{"compound": "TiCa2F6", "space_group": "P-3m1", "method": "r²SCAN", "remark": "the magnetic order is undecided", "highest magnetic moment on any atom [μ_B]": 1.46, "saturation magnetization [T]": 0.20, "energy change from FM to the most stable non-FM ordering [meV per magnetic atom]": 0.0}
{"compound": "CuV8O20", "space_group": "Pmm2", "method": "r²SCAN", "remark": "the magnetic order is undecided", "highest magnetic moment on any atom [μ_B]": 0.18, "saturation magnetization [T]": 0.03, "abs((N_↑ − N_↓)/(N_↑ + N_↓)) at E_F [%]": 98, "energy change from FM to the most stable non-FM ordering [meV per magnetic atom]": 0.0}
{"compound": "Ni3TiO5", "space_group": "P63/mmc", "method": "r2SCAN+U", "remark": "the magnetic order is undecided", "highest magnetic moment on any atom [μ_B]": 1.68, "saturation magnetization [T]": 0.00, "energy change from FM to the most stable non-FM ordering [meV per magnetic atom]": -89}
{"compound": "Al3Ti5Ba", "space_group": "P4/nmm", "method": "r²SCAN", "remark": "the magnetic order is undecided", "highest magnetic moment on any atom [μ_B]": 0.61, "saturation magnetization [T]": 0.01, "abs((N_↑ − N_↓)/(N_↑ + N_↓)) at E_F [%]": 1}
{"compound": "Al2Ru3Mn3Y2B2", "space_group": "Cm", "method": "r²SCAN", "highest magnetic moment on any atom [μ_B]": 3.09, "saturation magnetization [T]": 0.00, "abs((N_↑ − N_↓)/(N_↑ + N_↓)) at E_F [%]": 0.00, "energy change from FM to the most stable non-FM ordering [meV per magnetic atom]": -55}
{"compound": "ZnCrF4", "space_group": "Cmmm", "method": "r2SCAN+U", "remark": "the magnetic order is undecided", "highest magnetic moment on any atom [μ_B]": 3.15, "saturation magnetization [T]": 0.64, "energy change from FM to the most stable non-FM ordering [meV per magnetic atom]": 0.0}
{"compound": "InNiLa2O6", "space_group": "Pmn2_1", "method": "r2SCAN+U", "remark": "the magnetic order is undecided", "highest magnetic moment on any atom [μ_B]": 1.29, "saturation magnetization [T]": 0.09, "abs((N_↑ − N_↓)/(N_↑ + N_↓)) at E_F [%]": 100, "energy change from FM to the most stable non-FM ordering [meV per magnetic atom]": 0.0}
{"compound": "CdRh4Fe3", "space_group": "Im-3m", "method": "r²SCAN", "highest magnetic moment on any atom [μ_B]": 3.50, "saturation magnetization [T]": 1.38, "abs((N_↑ − N_↓)/(N_↑ + N_↓)) at E_F [%]": 50, "energy change from FM to the most stable non-FM ordering [meV per magnetic atom]": 91}
{"compound": "MoFeLaSrO6", "space_group": "P2_1/m", "method": "r2SCAN+U", "highest magnetic moment on any atom [μ_B]": 3.96, "saturation magnetization [T]": 0.00, "energy change from FM to the most stable non-FM ordering [meV per magnetic atom]": -125}
{"compound": "Re3FeB4", "space_group": "P-6m2", "method": "r²SCAN", "highest magnetic moment on any atom [μ_B]": 2.97, "saturation magnetization [T]": 0.00, "abs((N_↑ − N_↓)/(N_↑ + N_↓)) at E_F [%]": 0.00, "energy change from FM to the most stable non-FM ordering [meV per magnetic atom]": -136}
{"compound": "Mn23W6", "space_group": "P1", "method": "r²SCAN", "remark": "the magnetic order is undecided", "highest magnetic moment on any atom [μ_B]": 3.73, "saturation magnetization [T]": 0.24, "abs((N_↑ − N_↓)/(N_↑ + N_↓)) at E_F [%]": 2}
{"compound": "AgCo2O4", "space_group": "Pmmn", "method": "r2SCAN+U", "highest magnetic moment on any atom [μ_B]": 1.11, "saturation magnetization [T]": 0.00, "energy change from FM to the most stable non-FM ordering [meV per magnetic atom]": -12}
{"compound": "AlCo6Si", "space_group": "P4/mmm", "method": "r²SCAN", "highest magnetic moment on any atom [μ_B]": 1.96, "saturation magnetization [T]": 1.20, "abs((N_↑ − N_↓)/(N_↑ + N_↓)) at E_F [%]": 21, "energy change from FM to the most stable non-FM ordering [meV per magnetic atom]": 147}
{"compound": "Zn2Ni2CoP2S2", "space_group": "Amm2", "method": "r2SCAN+rVV10", "remark": "the magnetic order is undecided", "highest magnetic moment on any atom [μ_B]": 0.32, "saturation magnetization [T]": 0.02, "abs((N_↑ − N_↓)/(N_↑ + N_↓)) at E_F [%]": 10, "energy change from FM to the most stable non-FM ordering [meV per magnetic atom]": 0.0}
{"compound": "Cu2ZnMnAs2O8", "space_group": "C2/m", "method": "r²SCAN", "highest magnetic moment on any atom [μ_B]": 4.19, "saturation magnetization [T]": 0.00, "energy change from FM to the most stable non-FM ordering [meV per magnetic atom]": -4}
{"compound": "lanthanum titanium trioxide (LaTiO3)", "space_group": "R-3c", "expt.": "LaTiO3 (orthorhombically distorted perovskite, Pnma): ordered moment 0.46 μB (for Ti, neutron scattering); LaTiO3 (phase not stated): saturation moment per atom 0.0014 μB (4.2 K, weak ferromagnet)", "method": "r2SCAN+U", "highest magnetic moment on any atom [μ_B]": 0.63, "saturation magnetization [T]": 0.00, "energy change from FM to the most stable non-FM ordering [meV per magnetic atom]": -10.8}
{"compound": "V2AgO5", "space_group": "Pnma", "method": "r2SCAN+U", "remark": "the magnetic order is undecided", "highest magnetic moment on any atom [μ_B]": 0.70, "saturation magnetization [T]": 0.11, "energy change from FM to the most stable non-FM ordering [meV per magnetic atom]": 0.0}
{"compound": "Fe3Sr2O6Te", "space_group": "I4/mmm", "method": "r²SCAN", "highest magnetic moment on any atom [μ_B]": 3.47, "saturation magnetization [T]": 0.00, "energy change from FM to the most stable non-FM ordering [meV per magnetic atom]": -485}
{"compound": "SnCr2BaS5", "space_group": "P-1", "method": "r²SCAN", "remark": "the magnetic order is undecided", "highest magnetic moment on any atom [μ_B]": 2.80, "saturation magnetization [T]": 0.32, "energy change from FM to the most stable non-FM ordering [meV per magnetic atom]": 0.0}
{"compound": "MoTi4", "space_group": "I4/m", "method": "r²SCAN", "remark": "the magnetic order is undecided", "highest magnetic moment on any atom [μ_B]": 0.34, "saturation magnetization [T]": 0.00, "abs((N_↑ − N_↓)/(N_↑ + N_↓)) at E_F [%]": 0.00, "energy change from FM to the most stable non-FM ordering [meV per magnetic atom]": -2}
{"compound": "Mn3SrO4", "space_group": "Cm", "method": "r2SCAN+U", "highest magnetic moment on any atom [μ_B]": 3.98, "saturation magnetization [T]": 0.00, "energy change from FM to the most stable non-FM ordering [meV per magnetic atom]": -180}
{"compound": "V(AsO4)F", "space_group": "P2/c", "method": "r2SCAN+U+rVV10", "highest magnetic moment on any atom [μ_B]": 0.81, "saturation magnetization [T]": 0.00, "energy change from FM to the most stable non-FM ordering [meV per magnetic atom]": -7}
{"compound": "WMn2O5", "space_group": "P-1", "method": "r2SCAN+U", "highest magnetic moment on any atom [μ_B]": 4.11, "saturation magnetization [T]": 0.00, "energy change from FM to the most stable non-FM ordering [meV per magnetic atom]": -5}
{"compound": "FeYAsO6", "space_group": "P312", "method": "r2SCAN+U+rVV10", "highest magnetic moment on any atom [μ_B]": 1.79, "saturation magnetization [T]": 0.00, "energy change from FM to the most stable non-FM ordering [meV per magnetic atom]": -1}
{"compound": "CuCo3TaAs4", "space_group": "P2_1/m", "method": "r2SCAN+rVV10", "remark": "the magnetic order is undecided", "highest magnetic moment on any atom [μ_B]": 0.46, "saturation magnetization [T]": 0.05, "abs((N_↑ − N_↓)/(N_↑ + N_↓)) at E_F [%]": 18, "energy change from FM to the most stable non-FM ordering [meV per magnetic atom]": 0.0}
{"compound": "Co2Ca3O5", "space_group": "P-3m1", "method": "r2SCAN+U", "remark": "the magnetic order is undecided", "highest magnetic moment on any atom [μ_B]": 2.64, "saturation magnetization [T]": 0.00, "energy change from FM to the most stable non-FM ordering [meV per magnetic atom]": 0.0}
{"compound": "ZnMg3Cu2O6", "space_group": "C2/m", "method": "r²SCAN", "highest magnetic moment on any atom [μ_B]": 0.64, "saturation magnetization [T]": 0.00, "energy change from FM to the most stable non-FM ordering [meV per magnetic atom]": -7}
{"compound": "GaZnMn2", "space_group": "P4/mmm", "method": "r²SCAN", "highest magnetic moment on any atom [μ_B]": 3.65, "saturation magnetization [T]": 0.00, "abs((N_↑ − N_↓)/(N_↑ + N_↓)) at E_F [%]": 0.00, "energy change from FM to the most stable non-FM ordering [meV per magnetic atom]": -36.3}
{"compound": "IrRuO5", "space_group": "P-1", "method": "r2SCAN+rVV10", "highest magnetic moment on any atom [μ_B]": 0.73, "saturation magnetization [T]": 0.00, "abs((N_↑ − N_↓)/(N_↑ + N_↓)) at E_F [%]": 0.00, "energy change from FM to the most stable non-FM ordering [meV per magnetic atom]": -7}
{"compound": "Ni3CoCr4V8", "space_group": "Cmmm", "method": "r²SCAN", "highest magnetic moment on any atom [μ_B]": 2.27, "saturation magnetization [T]": 0.00, "abs((N_↑ − N_↓)/(N_↑ + N_↓)) at E_F [%]": 0.00, "energy change from FM to the most stable non-FM ordering [meV per magnetic atom]": -233}
{"compound": "Sc2CuO4", "space_group": "P-1", "method": "r²SCAN", "highest magnetic moment on any atom [μ_B]": 0.66, "saturation magnetization [T]": 0.00, "energy change from FM to the most stable non-FM ordering [meV per magnetic atom]": -6}
{"compound": "V2FeCu2KO9", "space_group": "Cmcm", "method": "r2SCAN+U", "remark": "the magnetic order is undecided", "highest magnetic moment on any atom [μ_B]": 3.84, "saturation magnetization [T]": 0.00, "energy change from FM to the most stable non-FM ordering [meV per magnetic atom]": -67}